{"compound": "paraelectric lithium tantalate", "system": "at 16 GPa", "method": "HSE06@PBE", "calculated minimum direct energy gap [eV]": 5.420, "measured": "LiTaO3 (R3c) at ambient pressure: smallest direct gap = 4.9 eV (298 K)"}
{"compound": "β-quartz silica", "system": "+1% uniaxial strain along [11-20], other dimensions held", "method": "AM05", "calculated minimum direct energy gap [eV]": 5.962, "measured": "unstrained SiO2 (P42/mnm): optical gap = 8.75 eV (single crystal, 290 K, optical absorption threshold)"}